Simulation summary

compound  symmetry  system  lab value  functional  remark  result
Ca3LaPd2Zn4  C2  -  -  r²SCAN  -  volume 22.1 Å³/atom
tetragonal KN3  -  under uniaxial strain of -1% in the [100] direction  -  HSE06  -  calculated band gap 5.56 eV
LiC2HO2  P-1  ε = +3% along [100], all other strain components zero  -  PBEsol  -  static dielectric constant 4.7
rhombohedral As2Te3  -  under uniaxial strain of -3% in the [0001] direction  unstrained As2Te3 (C2/m): volume = 28.35 Å³/atom (300 K, diffraction)  r2SCAN+D3(BJ)  -  volume 27.5 Å³/atom
Hf5Co  P4/mmm  -  -  r2SCAN+rVV10  -  calculated band gap 0.00 eV
La2CuSi  Fm-3m  -  -  BLYP  -  formation energy -0.34 eV/atom
Ag2HgSnSeS3  Cm  -  -  BEEF-vdW  -  energy of mixing from Ag2HgSnS4 and Ag2HgSnSe4 in the I-42m structure 1.515 meV/atom
BiTlF6  R-3  -  -  PBEsol  doubtful  lattice constant a 5.908 Å; lattice constant c 15.38 Å
NiAs-type BaO  P63/mmc  +2.4% uniaxial strain along [1-100]  unstrained BaO (Fm-3m): static permittivity = 31.1 (two-terminal capacitance at 1 MHz)  r²SCAN  -  static dielectric constant 24.5
Al3P2As  C222  -  -  HSE06  -  calculated band gap 2.05 eV
YB2  C2/m  in the unit cell of YC2  -  HSE12+SOC  -  density of states within about 0.2 eV of the Fermi level 0.223 states/eV per atom
HfSe2  Pbca  -  HfSe2 (P-3m1): band gap = 1.13 eV  DD-RSH-CAM  -  calculated band gap 1.49 eV
ZrTiZnN  P2/m  -  -  HISS  -  density of states within about 0.4 eV of the Fermi level 0.345 states/eV per atom; highest zone-centre vibration of the computed cell 625.8 cm⁻¹
Mg2BC2  I4/mmm  -  -  rev-vdW-DF2  -  transverse speed of sound in a polycrystal 4.400 km/s; elastic Debye temperature 649.2 K
CdBePH  P3m1  -  -  r2SCAN+D3(BJ)  -  density of states within about 0.2 eV of the Fermi level 0.134 states/eV per atom
LaNiSb2  P4/nmm  biaxial ε_∥ = +1%, (110) plane  -  SevenNet-0 (machine-learned potential)  -  energy relative to the unstrained cell 1.515 meV/atom; mean in-plane stress, positive in tension 0.983 GPa
ordered TiTa0.5Nb0.5Ge2As2  I4mm  -  -  PBEsol  -  longitudinal speed of sound in a polycrystal 5.674 km/s; transverse speed of sound in a polycrystal 3.332 km/s; elastic Debye temperature 432.9 K
ordered Ba0.5Sr1.5Au2Sn  C2  -  -  SevenNet-l3i5 (machine-learned potential)  -  formation energy -0.75 eV/atom
CsVTe3  C2221  -  -  PBEsol+DMFT  -  largest lasting moment of a d shell in the paramagnet 0.260 μB; largest instantaneous moment of a d shell 1.944 μB; mass enhancement of the quasiparticles 1.232
ordered BeSn0.5Si0.5As2  I-4  biaxial ε_∥ = +1.6%, (110) plane  -  PET-OMat-S (machine-learned potential)  -  energy relative to the unstrained cell 5.065 meV/atom; mean in-plane stress, positive in tension 2.333 GPa
Ga2S2Se  I41md  -  -  PBEsol  -  mean lattice thermal conductivity at 300 K 2.861 W/(m K); lattice thermal conductivity across the c axis at 300 K 2.921 W/(m K); lattice thermal conductivity along the c axis at 300 K 2.739 W/(m K); mean lattice thermal conductivity at 300 K with a single isotope of each element 2.892 W/(m K)
MgSc2SnO6  R3  at 4 GPa  -  r²SCAN  -  change in volume -2.216 %
AlGaSe5  I-4  -  -  LDA  doubtful  hole mass (harmonic mean over directions) 0.541 m_e
Mg3Nb2  R-3m  -  -  r2SCAN+SOC  -  volume 19.8 Å³/atom